DFT results

With HSE06@PBE, we obtain for magnesium orthosilicate (space group Pbam) a calculated band-gap energy of 6.58 eV. In experiments on Mg2SiO4 (forsterite, Pnma), the band gap is 8.8 eV (298 K, approximate value).
With HSEsol, we obtain for B20 iron monosilicide (-1% uniaxial strain along [001]) (remark: doubtful: the k-points may have missed a band edge, or a crossing of bands) a calculated band-gap energy of 1.37 eV. Measurements on unstrained FeSi (P213) find a band gap of 0.06 eV (electrical transport).
With HSEsol, we obtain for Ag3PTe4 (space group I-42m) a calculated band-gap energy of 0.49 eV.
Calculations on zinc-blende aluminum antimonide (-0.8% uniaxial strain along [110]) with DFT (PBEsol) yield a calculated band-gap energy of 1.11 eV. When unstrained AlSb (zincblende, F-43m) is measured, the band gap is 1.6 eV (0 K).
With DFT (PBE), we obtain for LiAgMn₂O₄ (space group P2/m) (spins alternating (100) planes) (remark: doubtful: the gap is so narrow that the bands may be crossed or inverted) a calculated band-gap energy of 0.08 eV.
With optB88-vdW, we obtain for Fe2AsBr (space group P-6m2) (spins alternating (10-10) planes) a calculated band-gap energy of 0.00 eV.
Calculations on nickel dioxide (space group Fd3̄m) with DFT (PBE) yield a calculated band-gap energy of 1.16 eV.
Calculations on bct silicon (space group I4/mmm) with hybrid DFT (HSE06) (remark: doubtful: the step to a band edge, which was taken from another method's bands, may not hold here) yield a calculated band-gap energy of 0.76 eV. Experimentally, Si (phase not stated) has a band gap of 1.12 eV (298 K, indirect, bulk).